Calculated properties

With GGA-PBEsol, we obtain for L12 Co3Pt (P = 15 GPa) a magnetic moment of 1.33 μB/atom.
Calculations on V3Cu3C [Fd-3m] with GGA-PBE yield a magnetic moment of 0.00 μB/atom.
With GGA-PBE, we obtain for Rb4CrPtF12 [R-3m, rhombohedral] a magnetic moment of 0.11 μB/atom.
With PBEsol+U, we obtain for CuCrS2 [R3m, rhombohedral] (+3% biaxial strain in (0001), no Poisson relaxation) a magnetic moment of 0.75 μB/atom.
With optB88-vdW, we obtain for MnZnO2 [Pmc2_1, orthorhombic] (-3% biaxial strain in (001), no Poisson relaxation) a magnetic moment of 1.25 μB/atom.
With optB88-vdW, we obtain for fcc Ni a magnetic moment of 0.59 μB/atom. As measured, Ni (Fm-3m) has a saturation moment per atom of 0.61 μB (fcc, 0 K).
With HSE, we obtain for Th2MnN3 [C2/m, monoclinic] a magnetic moment of 0.00 μB/atom.
Calculations on Fe2B [I4/mcm] with DFT-LDA (remark: doubtful) yield a magnetic moment of 0.72 μB/atom. As measured, Fe2B (I4/mcm) has a saturation moment per atom of 1.27 μB (extrapolated to 0 K).
Calculations on AlInMnNi [P4/mmm, tetragonal] with r²SCAN yield a magnetic moment of 0.79 μB/atom.
With PBE+U, we obtain for NaV3NbO9 [Pmn21] a magnetic moment of 0.21 μB/atom.
With GGA-PBE, we obtain for CsNaMnH6 [F-43m, cubic] a magnetic moment of 0.33 μB/atom.
With GGA-PBEsol, we obtain for Mn2O3 [Ia-3, cubic] a magnetic moment of 1.60 μB/atom.
Calculations on a sheet of VMoO5 (+2% uniaxial strain in its plane, at right angles to a shortest lattice vector, other dimensions held) with GGA-PBEsol (remark: doubtful) yield a magnetic moment of 0.09 μB/atom.
Calculations on Cu2Co3Ni3 [P-4m2, tetragonal] with GGA-PBEsol yield a magnetic moment of 0.83 μB/atom.
With GGA-PBE, we obtain for TaNbCo4 [F-43m, cubic] (-2.4% [001] uniaxial strain, lateral dimensions fixed) a magnetic moment of 0.12 μB/atom.
Calculations on Heusler MnCo2Ga with GGA-PBEsol yield a magnetic moment of 1.02 μB/atom. Experiment gives it a saturation moment per atom of 1.012 μB (L21 full Heusler (Cu2MnAl type), magnetometry).
Calculations on MnCoO2 [I4_1/amd, tetragonal] with GGA-PBEsol yield a magnetic moment of 1.69 μB/atom.
Calculations on Na2V2O3S3 [R3] (on the lattice of Na2Ta2O3S3) with r²SCAN (remark: doubtful) yield a magnetic moment of 0.25 μB/atom.
With GGA-PBEsol, we obtain for HfVO4 [P2_1/c, monoclinic] (using the TiVO4 cell parameters) a magnetic moment of 0.17 μB/atom.
Calculations on stannite-type Cu2MnSnS4 (under biaxial strain of +1.5% in the (001) plane) with HSEsol yield a magnetic moment of 0.62 μB/atom. In the lab, unstrained Cu2MnSnS4 (I-42m) shows a saturation moment per atom of 0.5875 μB (in a saturating field, 1.4 K, vibrating-sample magnetometry).
Calculations on MnS [R-3m, rhombohedral] (under biaxial strain of -3.6% in the (0001) plane) with r²SCAN yield a magnetic moment of 0.00 μB/atom.
With GGA-PBE, we obtain for Co2Pd [Immm, orthorhombic] a magnetic moment of 1.27 μB/atom.
Calculations on La2RuAlO6 [P4/mmm] with GGA-PBE yield a magnetic moment of 0.08 μB/atom.
Calculations on CoSe2 [Pa-3, cubic] (using the CoTe2 cell parameters) with PW91 yield a magnetic moment of 0.33 μB/atom.